Computed values

- AlClO (space group Pca2_1, No. 29): r2SCAN meta-GGA net magnetic moment μ 0.00 μ_B/atom
- RbK2AuSi4 (space group Pmmn): r2SCAN+rVV10 total (electronic + ionic) dielectric constant 12.0
- alpha-CdO4S: HSE06 hybrid DFT computed bandgap 5.24 eV
- NaZr2S4 (space group R-3m): r2SCAN+rVV10 formation energy per atom -1.78 eV atom⁻¹
- B2FeNi (space group Pmc2_1, No. 26): r2SCAN meta-GGA mass per unit volume 7.06 g/cc, density of states at the Fermi level 0.47 per eV per atom
- rocksalt SeSn: r2SCAN+rVV10 computed bandgap 0.00 eV; vs experiment: SeSn (Pnma): band gap = 0.9 eV (approximate)
- ClCs2F6Nb (space group Fmm2, No. 42): r2SCAN+rVV10 net magnetic moment μ 0.00 μ_B/atom
- BFNaO4P (space group Cc, No. 9): r2SCAN meta-GGA mean atomic volume 11.9 Å³ per atom
- tetragonal Na2S4SnZn: r2SCAN+rVV10 formation energy per atom -0.98 eV atom⁻¹
- chalcopyrite LiGaTe2 (space group I-42d): DFT (PBE) mean atomic volume 30.7 Å³ per atom
- cubic F6SiTl2: HSE06 hybrid DFT computed direct band gap 6.25 eV, computed fundamental gap including spin–orbit effects 6.02 eV, mass per unit volume 5.66 g/cc, E_hull (compound itself excluded from the hull) -58 meV/atom; vs experiment: density = 5.72 g/cm³
- BiNaO2 (space group C2/c, No. 15): r2SCAN meta-GGA modulus of rigidity 24.7 GPa, modulus of elasticity in tension 63 GPa
- Co2Fe2O11Sr5 (space group Immm, No. 71): r2SCAN+U max. atomic moment 3.72 μ_B, saturation magnetic polarisation Js 0.00 T, FM stabilisation energy against the most favourable competing order -259.4 meV per magnetic atom
- CePtSi (space group P-6m2, No. 187): DFT (PBE) formation energy per atom -1.09 eV atom⁻¹
- P3TlZn4 (space group P4/mmm, No. 123): r2SCAN meta-GGA mass per unit volume 5.83 g/cc, E_hull (compound itself excluded from the hull) 61 meV/atom, atomisation energy per atom 2.45 eV atom⁻¹
- Ca2O4Th (space group Pbam, No. 55): r2SCAN+rVV10 mean atomic volume 14.9 Å³ per atom
- CsKP2Pt (space group Cmcm, No. 63): r2SCANh mean atomic volume 28.5 Å³ per atom
- La2MgO6V (space group P2_1/c, No. 14): r2SCAN+U mean atomic volume 12.0 Å³ per atom
- LiNiPO4 (space group Cmcm): r2SCAN+U computed bandgap 3.80 eV; vs experiment: LiNiPO4 (Pnma): optical gap = 5.1 eV (powder, main absorption edge in diffuse reflectance)
- EuMgPd2 (space group Fm-3m, No. 225): DFT (PBE) bulk modulus 69 GPa
- BaLiO4P (space group P6_3, No. 173): an optimally tuned hybrid with spin-orbit coupling computed bandgap 8.29 eV
- K3LiO6Pb2 (space group C2/m, No. 12): r2SCAN+rVV10 mass per unit volume 6.04 g/cc, atomisation energy per atom 3.82 eV atom⁻¹
- Cs3Au3P2 (space group R-3m): r2SCAN+rVV10 mean atomic volume 31.2 Å³ per atom
- AlBaIO2 (space group C222_1, No. 20): r2SCAN+rVV10 bulk modulus 36 GPa